At the r2SCAN level, LiSb (P4/mmm, No. 123) shows a volume of 21.7 Å^3/atom.

According to PBEsol, HfZrMo4N6 (P312, No. 149) (+1% biaxial strain parallel to (0001)) has a volume of 10.6 Å^3/atom.

At the rVV10 level, ScGe2GaTe5 (P3m1, No. 156) shows a formation energy per atom of -0.40 eV per atom.

According to PBE, CuMnSb (I-4m2, No. 119) (+2% biaxial strain parallel to (100)) has a net spin moment of 0.00 μB/atom.

At the PET-OMat-S (machine-learned potential) level, CrCoB8 (C2/m) shows a G_Hill of 201.8 GPa, an isotropic Young's modulus in the Voigt–Reuss–Hill (VRH) scheme of 482.5 GPa, a ν_VRH of 0.195, a v_L (polycrystal) of 10.98 km s⁻¹, a polycrystalline transverse sound velocity of 6.758 km s⁻¹ and an elastic-constant Debye temperature T_D of 1138 K.

According to HSE06, BaPbPBr (Pmm2, No. 25) has a theoretical lowest direct band-gap energy E_dir of 1.633 eV.

At the LDA level, Ti2VS4Se2 (P3m1, No. 156) ((0001) biaxial strain, ε_∥ = -3%, ε_⊥ = 0) shows a net spin moment of 0.00 μB/atom.

According to r2SCAN, AgAuSn8 (C222, No. 21) has a N(E) within ~0.2 eV of E_F of 0.424 states/eV per atom.

According to r2SCAN, Ge2Sb2SeTe4 (Cm, No. 8) (remark: doubtful: it includes the strain energy of another functional's geometry) has a formation energy per atom of -0.04 eV per atom.

According to SevenNet-0 (machine-learned potential), VHI (P6_3/mmc, No. 194) has a formation energy per atom of -0.04 eV per atom.

At the PW91 level, cubic perovskite strontium titanate (under uniaxial strain of -1% in the [110] direction) shows a volume of 12.2 Å^3/atom. Measurements on unstrained SrTiO3 (Pm-3m) find a volume of 11.91 Å³/atom (diffraction).

According to PBE+D3(BJ), indium monosulfide (InS) (P6_3/mmc, No. 194) (wurtzite starting geometry) has a crystallographic density D_x of 4.496 g/cc, an average nearest-neighbor distance of 2.752 Å, a lattice parameter a of 4.771 Å, a unit cell dimension c of 5.505 Å and a shortest distance between indium and a neighbouring atom of 2.752 Å. In experiments on InS (Pnnm), the density is 5.18 g/cm³.

According to CHGNet 0.3.0+D3(BJ) (machine-learned potential), a two-dimensional crystal of W2MoTe2SSe3 (in-plane ε_xx = ε_yy = -0.75%) has a strain energy E_s of 1.020 meV atom⁻¹ and a mean in-plane 2D stress (positive = tensile) of -0.724 N/m.

According to LDA+U, K2SrC2O6 (R-3m, No. 166) (using the K2CaC2O6 cell parameters) has an effective mass of electrons of 0.74 mₑ.

At the PBE+U level, LiCu2VF7 (C2/c, No. 15) shows a net spin moment of 0.09 μB/atom.

At the PBE level, B2 cobalt aluminide shows a C44 of 142.6 GPa, a ν_VRH of 0.243, a v_L (polycrystal) of 7.291 km s⁻¹, a polycrystalline transverse sound velocity of 4.246 km s⁻¹ and an elastic-constant Debye temperature T_D of 619.4 K. Experiment gives CoAl (Pm-3m) a Debye temperature of 630 K (calorimetric, adiabatic low-temperature calorimetry).